First-principles data

| crystal | symmetry | theory | remark | result | measured |
|---|---|---|---|---|---|
| α-WC | - | r²SCAN | - | unit-cell edge length a 2.912 angstrom; unit cell dimension c 2.836 angstrom | a = 2.907, c = 2.836 Å (WC type) |
| hexagonal Mn<sub>5</sub>Si<sub>3</sub> | - | r2SCANh | - | m<sub>spin</sub>(Mn) 3.50 μB | ordered moment 2.3 μB (for Mn, the largest of the sites' moments) |
| cubic SrTiO<sub>3</sub> | Pm-3m, cubic | r2SCAN, harmonic | without LO-TO splitting | maximum zone-center phonon frequency (no LO-TO splitting) 536 1/cm | highest zone-centre phonon 546 cm⁻¹ (cubic perovskite, earlier experimental reports) |
| hexagonal close-packed Tl | - | vdW-DF2 | - | longitudinal sound speed 1.64 km/s; speed of sound (shear) 0.654 km/s; Debye temperature 65.2 K | longitudinal speed of sound 1630 m/s (293 K), transverse speed of sound 480 m/s, Debye temperature 96 K (298 K, calorimetric, room temperature fit) |